{"compound": "AuBaIn", "space_group": "No. 187", "method": "LDA", "volume per atom [Å3/atom]": 29}
{"compound": "GeClBr", "space_group": "C2/m", "system": "at 2 GPa", "method": "rVV10", "volume per atom [Å3/atom]": 26}
{"compound": "MoS4VW", "space_group": "No. 8", "method": "PBEsol", "remark": "not the ground state", "volume per atom [Å3/atom]": 15}
{"compound": "Li4CaSb2", "space_group": "R-3m", "method": "optB88-vdW", "volume per atom [Å3/atom]": 22}
{"compound": "Ag2MgS3SeSn", "space_group": "No. 8", "method": "PET-OMAD-S+D3(BJ) (machine-learned potential)", "volume per atom [Å3/atom]": 23}
{"compound": "LiNSn", "space_group": "No. 186", "method": "mBEEF", "volume per atom [Å3/atom]": 15}
{"compound": "Al3B3As4Sb2", "space_group": "P3m1", "system": "-1.5% biaxial strain in the (0001) plane", "method": "r2SCAN+SOC", "volume per atom [Å3/atom]": 20}
{"compound": "β-Mg2O7P2", "space_group": "No. 12", "method": "LDA", "volume per atom [Å3/atom]": 11, "experimental value": "volume = 10.69 Å³/atom (diffraction)"}
{"compound": "Au2CaScTa", "space_group": "No. 119", "method": "HISS", "volume per atom [Å3/atom]": 23}
{"compound": "RbSeTeY", "space_group": "No. 160", "method": "r²SCAN", "volume per atom [Å3/atom]": 34}
{"compound": "cristobalite-type NOP", "space_group": "No. 24", "system": "-1% (010) biaxial strain", "method": "PBEsol", "volume per atom [Å3/atom]": 12}
{"compound": "Sr3BAsO3", "space_group": "P63/mmc", "method": "PBEsol", "volume per atom [Å3/atom]": 19}
{"compound": "Cu6Se8TaV", "space_group": "No. 115", "method": "PBEsol", "volume per atom [Å3/atom]": 21}
{"compound": "MgNi", "space_group": "P4/mmm", "method": "LDA", "volume per atom [Å3/atom]": 13}
{"compound": "B2BaO6Sn", "space_group": "No. 148", "method": "PET-MAD-S 1.6 (machine-learned potential)", "volume per atom [Å3/atom]": 13}
{"compound": "Cu3Au-type Ir3Ti", "method": "LDA", "volume per atom [Å3/atom]": 14, "experimental value": "volume = 14.21 Å³/atom (diffraction)"}
{"compound": "CdMg3ZnS2Te3", "space_group": "Cm", "method": "SOGGA", "volume per atom [Å3/atom]": 28}
{"compound": "Nb5V2", "space_group": "No. 166", "method": "r²SCAN", "volume per atom [Å3/atom]": 17}
{"compound": "Hf2CrIn", "space_group": "P4/mmm", "system": "+1.6% uniaxial strain along [100]", "method": "PET-OMat-S (machine-learned potential)", "volume per atom [Å3/atom]": 19}
{"compound": "CuAu-type CuInS2", "system": "+3% (100) biaxial strain", "method": "BEEF-vdW", "volume per atom [Å3/atom]": 23, "experimental value": "unstrained CuInS2 (I-42d): volume = 21.20 Å³/atom (diffraction)"}
{"compound": "Al3Ru2", "space_group": "No. 164", "method": "PBEsol", "volume per atom [Å3/atom]": 15}
{"compound": "Co2NbTa3", "space_group": "No. 42", "method": "r²SCAN", "volume per atom [Å3/atom]": 15}
{"compound": "As2CuMn2O8", "space_group": "No. 2", "method": "MACE-MPA-0 (machine-learned potential)", "volume per atom [Å3/atom]": 14}
{"compound": "In2B3P5", "space_group": "Imm2", "method": "PBEsol", "volume per atom [Å3/atom]": 16}